Calculated properties

formula & symmetry & case & theory & result & observed \\
\hline
HgBeS2 & P3m1 & - & DFT (PBEsol) & lowest optical phonon at the zone centre (negative if imaginary) 58.10 cm⁻¹ & - \\
SnSiC$_{2}$ & #156 & - & RPBE+D3 & formation energy 0.41 eV/atom & - \\
Na3As-type sodium antimonide & - & - & r2SCAN meta-GGA & volume 29.0 Å³/atom & volume = 29.48 Å³/atom (diffraction) \\
Cu2O & Pn-3m & +3% uniaxial strain along [111], other dimensions held & GW (G0W0 from LDA) & theoretical smallest direct gap 1.296 eV & unstrained Cu2O (Pn-3m): band gap = 2.1 eV (direct) \\
AlBN2 & P3m1 & - & AM05 & hole mass (harmonic mean over directions) 0.843 m_e & - \\
Bi$_{4}$S$_{3}$Te$_{3}$ & - & 2D sheet & GLLB-SC & theoretical band gap 1.06 eV & - \\
Ge$_{3}$Si$_{3}$N$_{8}$ & #174 & - & DFT (PBE) & lattice constant a 7.886 Å; lattice constant c 3.015 Å; density 4.236 g/cm³; mean distance to the nearest neighbour 1.775 Å & - \\
In$_{3}$AlP$_{4}$ & #38 & ε = +2% along [010], all other strain components zero & DFT (PBE) & hole mass (harmonic mean over directions) 0.163 m_e; energy relative to the unstrained cell 3.520 meV/atom; uniaxial stress, positive in tension 2.254 GPa & - \\